DFT results

Compound  Symmetry  System  expt.  Theory  Remark  Result
trigonal ordered Sn0.25Si1.25Ge0.5C  P3m1  -  -  PET-OMat-S (machine-learned potential)  -  min. optical phonon freq. at Γ (imag. as negative) 44.82 cm⁻¹
monoclinic Li2Pt7Pd7  C2  -  -  DFT-PBEsol  -  unit-cell edge length a 9.458 Å; lattice parameter b 5.445 Å; cell length c 9.441 Å; theoretical density 15.37 g/cm^3; avg. NN distance r_NN 2.703 Å; lattice angle β of the conventional cell 109.3 deg
cubic La3Sb5O12  I-43m  -  -  MACE-MPA-0 (machine-learned potential)  -  average volume per atom 18.2 Å³/atom
paraelectric lithium niobate  -  at p = 6 GPa  LiNbO3 (R3c) at ambient pressure: optical gap 3.68 eV (direct, stoichiometric composition)  DFT-PBEsol  -  calculated energy band gap 2.66 eV
orthorhombic MgZn2Se3  Imm2  -  -  DFT-r2SCAN  -  calculated smallest valence-to-conduction band gap at the same k-point 2.299 eV
tetragonal silver(II) fluoride (AgF2)  P42/mnm  -  -  DFT (LDA)  -  DOS near E_F (about ±0.2 eV) 0.623 states/eV per atom
HfReS2Se2  -  ultrathin sheet, using the MoReS2Se2 cell parameters  -  DFT-PBE  -  DOS near E_F (about ±0.2 eV) 0.382 states/eV per atom
orthorhombic boron phosphate (BPO4)  I222  -  -  PBE+D3(BJ)  -  longest B bond length in the first coordination shell 1.508 Å
monoclinic manganese(II) chloride (MnCl2)  C2/m  under biaxial strain of -3.6% in the (001) plane  -  DFT-HSE06  -  calculated energy band gap 4.70 eV
wurtzite cadmium telluride  -  relaxed from Cmc2_1  CdTe (F-43m): volume 34.01 Å³/atom (diffraction)  bond-order (force field)  -  average volume per atom 34.1 Å³/atom
monoclinic LaBrCl2  Pm  -1.5% [100] uniaxial strain  -  DFT-PBEsol  -  unit-cell edge length a 7.388 Å; lattice parameter b 4.382 Å; cell length c 7.578 Å; theoretical density 4.454 g/cm^3; avg. NN distance r_NN 2.947 Å; minimum distance from La to its nearest neighbors 2.885 Å
hexagonal CoAg  P-6m2  -2.4% [1-100] uniaxial strain  -  DFT-PBEsol  -  unit-cell edge length a 2.631 Å; cell length c 4.485 Å; theoretical density 10.12 g/cm^3; avg. NN distance r_NN 2.631 Å; minimum distance from Ag to its nearest neighbors 2.631 Å; longest Ag bond length in the first coordination shell 2.730 Å
monoclinic ordered CdS0.625Se0.375  Pm  -0.5% [001] uniaxial strain  -  DFT (LDA)  -  unit-cell edge length a 6.774 Å; lattice parameter b 4.158 Å; cell length c 14.31 Å; theoretical density 5.340 g/cm^3; avg. NN distance r_NN 2.517 Å; minimum distance from Se to its nearest neighbors 2.585 Å
Ag2CuSn  Pmm2  +2% uniaxial strain along [010]  -  DFT-PBE  -  average volume per atom 18.3 Å³/atom
trigonal YGa5N6  P-3m1  -  -  DFT (LDA)  doubtful  harmonic mean of the directional hole effective masses 1.002 m0
cubic BaZrO3  Pm-3m  -  smallest direct gap 4.89 eV (cubic perovskite, UV-visible transmittance)  GW (G₀W₀@PBE)  -  calculated smallest valence-to-conduction band gap at the same k-point 4.928 eV
cubic Cu2SiO4  Fd-3m  -  -  DFT-PBEsol  -  average volume per atom 9.5 Å³/atom
CoNi4Si10  I4/mmm  -  -  DFT-PBEsol  -  unit-cell edge length a 3.803 Å; cell length c 26.68 Å; theoretical density 4.945 g/cm^3; avg. NN distance r_NN 2.310 Å; minimum distance from Si to its nearest neighbors 2.305 Å; longest Si bond length in the first coordination shell 2.689 Å
hexagonal In2ScLaO6  P-6m2  -  -  DFT-PBEsol  -  harmonic mean of the directional hole effective masses 0.898 m0; isotropic shear modulus μ (Hill approximation) 22.91 GPa; VRH Young's modulus 64.97 GPa; second-order elastic constant C11 187.8 GPa; second-order elastic constant C12 171.3 GPa
Ga3P2As  I-4m2  -  -  DFT-PBEsol  -  isotropic shear modulus μ (Hill approximation) 49.63 GPa; VRH Young's modulus 123.3 GPa; second-order elastic constant C11 155.3 GPa; second-order elastic constant C12 27.71 GPa; second-order elastic constant C13 56.49 GPa
marcasite-type iron diselenide  Pnnm  under biaxial strain of +2% in the (010) plane  -  LDA+U  -  strain energy 11.28 meV/atom; average of the two in-plane principal stresses (tension taken as positive) 5.584 GPa
trigonal ordered W0.5Mo0.5Se1.5Te0.5  P3m1  -  -  rev-vdW-DF2  -  unit-cell edge length a 3.361 Å; cell length c 13.30 Å; theoretical density 8.222 g/cm^3; avg. NN distance r_NN 2.579 Å
Cr2O3  R-3c  -  ordered moment 2.48 μB (for Cr, spherical neutron polarimetry)  DFT-PBEsol  -  largest atomic spin magnetic moment 2.522 Bohr magnetons
tetragonal ordered MgZr0.5Ti0.5O3  P4mm  -  -  DFT-PBEsol  -  average electron effective mass 0.49 m0
Ag2Pb  Fm-3m  on the lattice of Mg2Pb  -  r2SCAN+D3(BJ)  -  DOS near E_F (about ±0.2 eV) 0.423 states/eV per atom; mean Fermi velocity ⟨v_F⟩ 9.806 10⁵ m/s
orthorhombic HfSnGe2O8  Cmm2  under biaxial strain of +0.75% in the (001) plane  -  HSE06@PBE  -  calculated smallest valence-to-conduction band gap at the same k-point 3.517 eV
ZrMoN2  P-3m1  -  -  DFT-r2SCAN  -  enthalpy of formation -0.94 eV atom⁻¹
trigonal ordered Cd0.5Zn0.5S0.5Se0.5  P3m1  under biaxial strain of -2.25% in the (0001) plane, other dimensions fixed  Cd0.5Zn0.5S0.5Se0.5 (wurtzite, P63mc): band gap 2.45 eV (film, 300 K, optical transmission)  DFT (LDA)  -  calculated smallest valence-to-conduction band gap at the same k-point 0.566 eV
trigonal PbSiCSn  P3m1  -  -  DFT (LDA)  -  enthalpy of formation 0.46 eV atom⁻¹
orthorhombic MnCoPdNi  Pmm2  -  -  DFT-PBE  -  net magnetic moment μ 1.59 μB/atom
Hf2Ti2VN5  C2/m  -  -  DFT-r2SCAN  -  DOS near E_F (about ±0.2 eV) 0.342 states/eV per atom
orthorhombic AgMnF4  Pbcn  -  -  PBE+U  -  net magnetic moment μ 0.67 μB/atom